At the DFT-r2SCAN level, tetragonal AlCaIr$_2$Nb in #119 shows a K$_0$ of 145 GPa. At the DFT-r2SCAN level, triclinic Fe$_2$Ir$_4$Y$_3$ in #2 shows a magnetization of 0.012 T and a spin polarization P at the Fermi energy of 9 %. At the DFT-r2SCAN level, monoclinic As$_4$Hf$_2$Ni$_2$Pd$_2$Ti in #6 shows an elastic constant C$_{44}$ of 64.8 GPa, an elastic constant C$_{55}$ of 60.4 GPa, an elastic constant C$_{66}$ of 71.1 GPa, an elastic constant C$_{15}$ of 1.1 GPa, an elastic constant C$_{25}$ of -1.1 GPa and an elastic constant C$_{35}$ of -8.8 GPa. At the DFT-r2SCAN level, orthorhombic Al$_2$RhSr in #63 shows a Drude plasma energy ħΩ_p of 4.43 eV, a r.m.s. Fermi speed of 5.97 ×10⁵ m/s, a product of electrical resistivity ρ and carrier mean free path λ of 16.4 ×10⁻¹⁶ Ω m², a minimum unscreened plasma frequency of 2.47 eV, an ω$_p$,max of 5.26 eV and a resistivity–mean free path product along the best axis of 12.0 ×10⁻¹⁶ Ω m². According to DFT-r2SCAN, SrNi2P2 in I4/mmm (remark: metallic, and in good metals electrons carry most of the heat) has an electronic heat conductivity λ$_e$ at 300 K by the Wiedemann–Franz–Lorenz law of 24 W/m·K, a Pugh's ratio B/G of 1.88, a compressional wave velocity of 5.13 km s⁻¹, a v$_t$ of 2.86 km s⁻¹, a mean acoustic wave velocity of 3.18 km s⁻¹, a Debye temperature θ$_D$ of 370 K and a theoretical minimum κ$_L$ of 0.92 W/m·K. In the lab, SrNi2P2 (Immm) shows a Debye temperature of 348 K (calorimetric, specific heat). At the DFT-r2SCAN level, tetragonal CeIr$_2$P$_2$ in #129 shows an absolute local spin moment on Ce including SOC of 0.65 μ_B. According to DFT-r2SCAN, TaPtCu in P-6m2 has a resistivity–mean free path product along the worst axis of 10.5 ×10⁻¹⁶ Ω m². At the r2SCAN+rVV10 level, orthorhombic FrH$_2$P in #59 shows an atomic volume of 27.0 Å^3/atom. According to DFT-r2SCAN, rhombohedral Ag$_7$PaSe$_6$ in #146 has an atomic volume of 24.0 Å^3/atom. According to r2SCAN+rVV10, monoclinic CuKPaSe$_4$ in #11 has a Drude plasma energy ħΩ_p of 2.47 eV, a r.m.s. Fermi speed of 7.10 ×10⁵ m/s, a product of electrical resistivity ρ and carrier mean free path λ of 57.7 ×10⁻¹⁶ Ω m², a minimum unscreened plasma frequency of 0.06 eV, an ω$_p$,max of 4.27 eV and a resistivity–mean free path product along the best axis of 19.2 ×10⁻¹⁶ Ω m². According to r2SCAN+rVV10, RbRaVS4 in P21/m has an electric field gradient V$_{zz}$ at V of -1.67 ×10²¹ V/m², an asymmetry parameter of the electric field gradient at V of 0.66, a magnitude of e²qQ/h at the V site of 2.09 MHz and a highest-frequency V NQR line of 0.428 MHz. According to DFT-r2SCAN, ScPd5Ag2 in I4/mmm has a closest Pd–Pd contact distance of 2.78 angstrom, a first-neighbor distance r(Sc–Pd) of 2.78 angstrom and a first-neighbor distance r(Pd–Ag) of 2.83 angstrom. According to DFT-r2SCAN, red P$_2$Zn has an effective mass of conduction electrons within the a–b plane of 0.98 m₀ and an electron effective mass m$_e$* along the c direction of 0.90 m₀. At the r2SCAN+rVV10 level, Rb2LiInP2 in Ibam shows an average Bader volume of Rb of 29.1 Å^3, an average Bader volume of Li of 4.0 Å^3, an average Bader volume of In of 19.9 Å^3 and an average Bader volume of P of 38.8 Å^3. At the r2SCAN+rVV10 level, triclinic C$_{16}$H$_{12}$N$_4$S$_2$ in #2 shows a splitting of the top two valence bands of 0.00 eV. According to DFT-r2SCAN, orthorhombic Au$_8$Cu$_2$Sn in #65 has a 400–700 nm absorption cross section per volume of a sphere in water in the small-particle limit of 22 μm²/μm³ and a 700–1350 nm absorption cross section per volume of a sphere in water in the small-particle limit of 3.1 μm²/μm³. At the DFT-HSE06 level, triclinic C$_8$H$_6$BrIN$_2$O$_3$ in #2 shows a computed minimum vertical gap between the valence and conduction bands of 2.82 eV, a computed band-gap energy (incl. SOC) of 2.80 eV and a computed direct band gap with SOC of 2.80 eV. According to DFT-r2SCAN, GdCr2Si2 in I4/mmm has a mean ε2 over 800–2500 nm (interband only, no Drude term) of 18. According to r2SCAN+rVV10, CsSmSiS4 in #19 has a mean Bader effective charge Q$_B$ of Cs of 0.84 e, a mean Bader effective charge Q$_B$ of Sm of 1.98 e, a mean Bader effective charge Q$_B$ of Si of 2.71 e and a mean Bader effective charge Q$_B$ of S of -1.38 e. At the r2SCAN+rVV10 level, orthorhombic FO$_2$V in #62 shows a Pugh's ratio B/G of 1.21, a compressional wave velocity of 4.68 km s⁻¹, a v$_t$ of 2.93 km s⁻¹, a mean acoustic wave velocity of 3.23 km s⁻¹, a Debye temperature θ$_D$ of 423 K and a theoretical minimum κ$_L$ of 1.1 W/m·K. At the DFT-r2SCAN level, rhombohedral Li$_3$NpS$_3$ in #148 shows an electron effective mass m* of 9.60 m₀. At the DFT-r2SCAN level, tetragonal Ge$_5$La$_8$Rh in #82 shows an electric field gradient V$_{zz}$ at Rh of -18.2 ×10²¹ V/m² and an asymmetry parameter of the electric field gradient at Rh of 0.00. At the DFT-r2SCAN level, tetragonal Rh$_2$Si$_2$U in #139 shows a ρ of 10.1 g cm⁻³. At the r2SCAN+U level, LaCrSnO6 in #163 shows a band gap pressure coefficient of 0.2 meV/GPa, a computed dE_g/d ln V of -0.03 eV, a computed derivative of the smallest direct gap with respect to ln V of -0.92 eV, a logarithmic volume derivative of the magnetic moment of 0.99 and a bulk modulus −V(∂P/∂V) of 134 GPa. At the DFT-r2SCAN level, orthorhombic MoNb$_3$W$_2$ in #74 shows a Re ε$_r$ at 633 nm wavelength of -4.2 and an absorptive part ε$_2$ of the complex permittivity for 633 nm light of 19. According to DFT-r2SCAN, monoclinic AgCuF$_6$In in #15 has a first-neighbor distance r(Cu–F) of 1.93 angstrom, a first-neighbor distance r(In–F) of 2.05 angstrom and a first-neighbor distance r(Ag–F) of 2.34 angstrom. At the DFT-HSE06 level, half-Heusler AuGdPb shows a computed electronic band gap of 0.00 eV. According to DFT-r2SCAN, hexagonal AlZr$_5$ in #189 has a CIELAB lightness L* of 82, a CIELAB a* of 2, a CIE b* of 3 and a C* (CIELAB color) of 4. At the r2SCAN+rVV10 level, monoclinic C$_6$H$_3$Cl$_2$OTl in #5 shows a C 2p PDOS per atom integrated over occupied states of 2.7, a barycentre of the filled part of the C 2p band referenced to the valence band edge E$_v$ of -5.23 eV, an O 2p PDOS per atom integrated over occupied states of 4.7, a barycentre of the filled part of the O 2p band referenced to the valence band edge E$_v$ of -3.59 eV, a Cl 3p PDOS per atom integrated over occupied states of 5.0 and a barycentre of the filled part of the Cl 3p band referenced to the valence band edge E$_v$ of -3.73 eV. According to DFT-r2SCAN, monoclinic La$_4$Ni$_2$Zn$_3$ in #12 has a density of states at the Fermi level of 0.79 per eV per atom. According to DFT-r2SCAN, triclinic Cs$_2$Li$_2$O$_4$Si in #2 has a splitting of the top two valence bands of 0.02 eV. According to DFT-r2SCAN, BaIn2Sn6 in Immm has an atomic volume of 32.2 Å^3/atom.